With r2SCAN meta-GGA, we obtain for Ta_Nb in Cr3Si-type Nb3Rh (1/24 substitution) a unit cell dimension a of 5.148 Å, a doped-site bond distance d_avg, averaged over the 14 nearest neighbours of 2.988 Å and a volume change per atom of -0.022 %.
Calculations on Ba2CdO2S2Zn in P3m1 with HSE06 hybrid DFT yield a calculated lowest direct bandgap of 3.196 eV.
With r2SCAN meta-GGA, we obtain for Se3V2 in Cm a unit cell dimension a of 6.118 Å, a lattice constant b of 10.52 Å and a unit-cell edge length c of 6.312 Å.
Calculations on vanadium at the Fe position in cubic perovskite strontium ferrate(IV) in Pm-3m (1/7 substitution) with DFT (PBEsol) yield an energy of substitution of -4.20 eV.
With vdW-DF-cx, we obtain for LaMnO6Sb in P312 (remark: doubtful) a m_h* (harmonic average over directions) of 4.259 m₀.
Calculations on GaInTe2 in P-3m1 with optB88-vdW yield a calculated energy gap of 0.27 eV.
With DFT (PBEsol), we obtain for GeMn2Nb in Ama2 a calculated energy gap of 0.00 eV.
Calculations on Na3LiC4N4 in Pm with DD-r2SCANH yield a calculated energy gap of 11.07 eV.
With DFT (PBEsol), we obtain for IrNi5 in Cm an isotropic aggregate V_P of 5.569 km s⁻¹, a polycrystalline transverse sound velocity of 2.800 km s⁻¹ and a θ_D^el of 418.3 K.
Calculations on Cd_Zn in BeTe4Zn3 in P-43m (1/12 substitution) with DFT (PBEsol) yield an energy of substitution of 0.16 eV.
With DFT (PBEsol), we obtain for neutral Va_Sn (site 3 of 3) in AgBa2Ir3Sn4 in P-4m2 (30 atoms per supercell) a DOS within ~0.4 eV of E_F of 0.611 states/eV per atom.
With rev-vdW-DF2, we obtain for the (100) Au2Sn2Sr surface in P2_1/m (9.5-Å-thick slab) a work function φ of 4.09 eV.
Calculations on Au3Cu2 in I4/mmm with DFT (PBEsol) yield a K_0 of 172 GPa.
Calculations on Pt3Rh2 in I4/mmm with DFT (PBEsol) yield an atomic volume of 14.4 Å3/atom.
With r2SCAN meta-GGA, we obtain for As7Ga6In in Cm a calculated largest gap near E_F of 0.489 eV and a calculated ε(lowest unoccupied) − ε(highest occupied) of 0.489 eV.
Calculations on AgBiSr in F-43m with PET-MAD-S 1.6 (machine-learned potential) yield an atomic volume of 30.5 Å3/atom. When AgBiSr (P63/mmc) is measured, the volume is 29.10 Å³/atom (diffraction).